Calculated properties

Crystal; Symmetry; System; experiment; Functional; Volume [Å³ per atom]
Al2Bi2Te3; R-3m; -; -; LDA; 28
L10 AuCu; P4/mmm, tetragonal; at 6 GPa; AuCu (P4/mmm) at ambient pressure: volume = 14.39 Å³/atom (diffraction); MS2; 14
wurtzite BAs; P63mc; -; BAs (F-43m): volume = 13.63 Å³/atom (diffraction); PBEsol; 14
Cs₄MnAs₂Cl₁₂; R-3m, rhombohedral; -; -; PET-OMat-S+D3(BJ) (machine-learned potential); 29